{"compound": "Li2MgPt2Al3", "space_group": "P-4m2", "method": "r2SCAN meta-GGA", "magnetization M [Bohr magnetons per atom]": 0.00}
{"compound": "AgGaTe2", "space_group": "Pmc21", "method": "HSE06 hybrid DFT", "formation energy from the elements [eV per atom]": -0.39, "observed": "AgGaTe2 (I-42d): formation enthalpy = -119.6 kJ/mol (298 K, EMF)"}
{"compound": "CaTlP", "space_group": "P63/mmc", "method": "r2SCAN+rVV10", "atomic volume [Å³/atom]": 24.0}
{"compound": "β-Pd2As", "method": "r2SCAN, from the optical spectrum", "ħω_p (Drude) [eV]": 4.01}
{"compound": "LaPd2Al3", "space_group": "P6/mmm, no. 191", "method": "r2SCAN meta-GGA", "highest Γ-point phonon frequency without LO–TO splitting [cm⁻¹]": 397, "wavenumber of the softest optical phonon [cm⁻¹]": 117, "La vibrational wavenumber (in phase with its own images) [cm⁻¹]": 115}
{"compound": "half-Heusler TiPtGe", "space_group": "F-43m", "method": "GW (G0W0 from r2SCAN)", "calculated bandgap [eV]": 1.20}
{"compound": "KYSi", "space_group": "P4/nmm", "method": "r2SCAN meta-GGA", "ρ [g/cm³]": 2.51, "energy relative to competing phases [meV per atom]": 238, "cohesive energy [eV per atom]": 3.58}
{"compound": "In2Bi", "space_group": "Imma, no. 74", "method": "r2SCAN meta-GGA", "magnetization M [Bohr magnetons per atom]": 0.00}
{"compound": "Tl2SnCl6", "space_group": "Fm-3m, no. 225", "method": "r2SCAN+rVV10, averaged at 300 K", "avg. mh* [m₀]": 1.53}
{"compound": "In3Cr5O12", "space_group": "R3, no. 146", "method": "r2SCAN+U", "ρ [g/cm³]": 5.93}
{"compound": "Na3Pb2Cl7", "space_group": "Cm, no. 8", "method": "DFT (PBEsol)", "electronic dielectric constant": 3.63, "lowest zone-centre optical mode frequency [cm⁻¹]": 28, "highest optical phonon frequency for q → 0 including the nonanalytic term [cm⁻¹]": 243, "average frequency ω_avg of the polar lattice vibrations [cm⁻¹]": 71}
{"compound": "CsRb2BiO4", "space_group": "Pmn21, no. 31", "method": "r2SCAN+rVV10", "Raman shift of the most intense peak [cm⁻¹]": 641, "Raman scattering efficiency of the strongest peak above 50 cm⁻¹ [10⁻⁹ per cm and steradian]": 187.6, "total Raman dS/dΩ (non-LO modes with ω > 50 cm⁻¹) [10⁻⁹ per cm and steradian]": 827.8, "area fraction of the most intense Raman band among all bands above 50 cm⁻¹ (excluding longitudinal modes) [%]": 23, "highest Γ-point phonon frequency without LO–TO splitting [cm⁻¹]": 642}
{"compound": "InBr", "space_group": "I41/amd", "method": "r2SCAN+rVV10", "atomic volume [Å³/atom]": 31.2, "observed": "InBr (Cmcm): volume = 32.67 Å³/atom (diffraction)"}
{"compound": "Ba2ZnS3", "space_group": "Pnma, no. 62", "method": "r2SCAN meta-GGA", "formation energy from the elements [eV per atom]": -1.96}
{"compound": "ZrBeB", "space_group": "P63/mmc", "method": "r2SCAN meta-GGA", "logarithmic average phonon frequency ω_log in r2SCAN [meV]": 36.2, "clean-limit London penetration depth (r2SCAN) [nm]": 42, "r2SCAN superconducting coherence length in the clean limit [nm]": 480, "superconducting gap variation over the Fermi surface (r2SCAN) [%]": 43, "r2SCAN product λ⟨ω²⟩ of EPC constant and mean square phonon frequency [meV²]": 944}
{"compound": "Cs2Te3", "space_group": "Cmc21, no. 36", "method": "r2SCAN+rVV10", "lowest zone-centre optical mode frequency [cm⁻¹]": 27, "highest optical phonon frequency for q → 0 including the nonanalytic term [cm⁻¹]": 167, "average frequency ω_avg of the polar lattice vibrations [cm⁻¹]": 65}
{"compound": "NaPbScS3", "space_group": "Imm2, no. 44", "method": "r2SCAN meta-GGA", "magnetization M [Bohr magnetons per atom]": 0.00}
{"compound": "KTa2O5", "space_group": "Cmmm, no. 65", "method": "r2SCAN+rVV10, for the best-conducting or the mean polarisation", "lowest plasmon excitation energy (polarization-averaged or polarized along the best-conducting direction) [eV]": 2.27}
{"compound": "PtWO4", "space_group": "Cmmm", "method": "r2SCAN+rVV10", "formation energy from the elements [eV per atom]": -1.46}
{"compound": "Li2Te", "space_group": "P4/nmm, no. 129", "method": "r2SCAN+rVV10", "calculated bandgap [eV]": 2.46}
{"compound": "Rb3LuF6", "space_group": "P21/c, no. 14", "method": "r2SCAN, of the electrons alone, at long wavelengths", "refractive index": 1.418, "linear birefringence": 0.005}
{"compound": "Zn3In2Ge3N8", "space_group": "Pc, no. 7", "method": "r2SCAN meta-GGA", "electronic dielectric constant": 6.08, "lowest zone-centre optical mode frequency [cm⁻¹]": 72, "highest optical phonon frequency for q → 0 including the nonanalytic term [cm⁻¹]": 776}
{"compound": "Ba2ZnSi3", "space_group": "P-6m2, no. 187", "method": "PET-OMAD, harmonic (on a structure that the potential relaxed and DFT didn't)", "frequency of the softest zone-centre optic mode with a machine-learning interatomic potential (negative when imaginary) [cm⁻¹]": -73, "highest zone-centre mode wavenumber from an ML force field neglecting LO/TO splitting [cm⁻¹]": 358, "minimum phonon frequency over cell-doubling q-points with a machine-learned interatomic potential (negative values denote imaginary frequencies) [cm⁻¹]": -73, "most negative phonon frequency (MLIP, 0 if no imaginary modes) [cm⁻¹]": -73, "maximum phonon frequency (machine-learning potential) [cm⁻¹]": 358}
{"compound": "Si7AsH7", "space_group": "Pm, no. 6", "method": "r2SCAN+rVV10, averaged at 300 K", "avg. mh* [m₀]": 0.49}
{"compound": "NaLiIn2", "space_group": "F-43m", "system": "wavelength: 633, thickness: 10", "method": "DFT (PBE)", "lowest of the three principal plasma energies [eV]": 3.82, "lowest plasmon excitation energy [eV]": 10.25, "R at 633 nm [%]": 75, "quasi-static Q_LSPR (−ε1/ε2) at 633 nm": 0.59, "L*": 89, "color coordinate a*": 0.00}
{"compound": "BaPdGe", "space_group": "P213, no. 198", "method": "r2SCAN meta-GGA", "photon-energy span of the hyperbolic band [eV]": 0.00, "C*": 4, "L*": 76, "color coordinate a*": -4, "b*": 2, "lowest of the three principal plasma energies [eV]": 2.13}
{"compound": "AlAsO4", "space_group": "Cmmm", "method": "an optimally tuned hybrid (PBE-based)", "tuned short-range exact-exchange admixture [%]": 27.1, "mean-square spread of the Wannier orbital chosen for optimal tuning [Å²]": 0.78}
{"compound": "Th2(CN2)N2", "space_group": "Cmce", "method": "DFT (PBEsol)", "calculated minimum direct band gap [eV]": 2.42, "calculated band gap with SOC [eV]": 2.25}
{"compound": "Na2Ca2NCl3", "space_group": "R-3m", "method": "G0W0 from r2SCAN", "G0W0-corrected r2SCAN minimum direct band gap [eV]": 4.12, "energy difference between the lowest direct and fundamental quasiparticle gaps (G₀W₀, r²SCAN starting point) [eV]": 0.06}
{"compound": "CaNi2Ge2", "space_group": "I4/mmm, no. 139", "method": "r2SCAN, from the optical spectrum", "ħω_p (Drude) [eV]": 5.34}
{"compound": "perovskite KTaO3", "method": "r2SCAN meta-GGA", "pressure coefficient dν/dP of the highest optical mode at Γ [cm⁻¹ per GPa]": 5.97, "−∂ln ω/∂ln V of the highest-frequency phonon at Γ": 2.36, "lowest Grüneisen coefficient of Brillouin-zone-centre vibrations with frequencies exceeding 50 cm⁻¹": -0.88, "B (hydrostatic compression) [GPa]": 209, "highest Γ-point phonon frequency without LO–TO splitting [cm⁻¹]": 530, "observed": "highest zone-centre phonon = 838 cm⁻¹ (cubic perovskite, 232 K, infrared reflectance)"}
{"compound": "Tl2HgGeTe4", "space_group": "I-42m, no. 121", "method": "r2SCAN+rVV10", "atomic volume [Å³/atom]": 31.6, "observed": "volume = 30.85 Å³/atom (175 K, diffraction)"}